Simulation summary

orthorhombic ordered Al0.75In0.25N (space group #38)
functional: r²SCAN+D3(BJ)
volume: 12.0 Å³/atom

TiZr2TaSe8 (space group C2/m)
functional: rev-vdW-DF2
volume: 23.3 Å³/atom

Mg3Zn4Cd2Se9 (space group Cm)
functional: r²SCAN
volume: 25.1 Å³/atom

orthorhombic AgW7 (space group #65)
functional: PET-OMat-S (machine-learned potential)
volume: 16.3 Å³/atom

rhombohedral Cu3ZnMnZr (space group #160)
functional: DFT-LDA
volume: 13.1 Å³/atom

tetragonal Zn3FeSc4 (space group #123)
functional: MACE-MPA-0 (machine-learned potential)
volume: 17.8 Å³/atom

hexagonal InAl5Zr12N6 (space group #189)
functional: PET-OMat-S (machine-learned potential)
volume: 16.8 Å³/atom

Mg2Al3GaO8 (space group R-3m)
functional: GGA-PBEsol
volume: 9.7 Å³/atom

rhombohedral KTaO3 (potassium tantalum oxide) (space group #148)
functional: r²SCAN
volume: 15.2 Å³/atom
expt.: KTaO3 (Pm-3m): volume 12.69 Å³/atom (298 K, diffraction)

monoclinic Sc5C (space group #12)
functional: PET-MAD-S 1.6 (machine-learned potential)
volume: 21.4 Å³/atom

monoclinic Sc3Y3C2 (space group #5)
functional: HSE
volume: 22.5 Å³/atom

cubic PtPdTa6 (space group #200)
functional: MACE-MPA-0 (machine-learned potential)
volume: 17.1 Å³/atom

rhombohedral SnMnTl2Cl6 (space group #148)
functional: SevenNet-0 (machine-learned potential)
remark: not the ground state
volume: 29.3 Å³/atom

Sr2BiSbV2O10 (space group P1)
functional: GGA-PBEsol
volume: 15.5 Å³/atom

monoclinic In2CdZnAgNaS6 (space group #6)
functional: r²SCAN
volume: 24.5 Å³/atom

Sc2O2ClBr (space group Pmm2)
functional: SevenNet-0+D3(BJ) (machine-learned potential)
volume: 19.0 Å³/atom

orthorhombic Al4NiCu3Rh4 (space group #38)
functional: SevenNet-l3i5 (machine-learned potential)
volume: 15.9 Å³/atom

hexagonal BiTeCl (bismuth telluride chloride) (space group #186)
functional: rev-vdW-DF2
volume: 33.0 Å³/atom

monoclinic Cd6Mg4SeS3Te6 (space group #5)
functional: SevenNet-0 (machine-learned potential)
volume: 31.6 Å³/atom

hexagonal InZnMg (space group #187)
functional: r²SCAN
volume: 20.5 Å³/atom

monoclinic Hf2AgCu3P4 (space group #8)
functional: PET-OMat-S (machine-learned potential)
volume: 16.2 Å³/atom

monoclinic InCoTi2 (space group #12)
functional: r²SCAN
volume: 16.7 Å³/atom

trigonal PbSnLa2Cs2F12 (space group #143)
functional: r²SCAN
volume: 17.4 Å³/atom

tetragonal ZnYMgCa (space group #99)
functional: r²SCAN
volume: 26.4 Å³/atom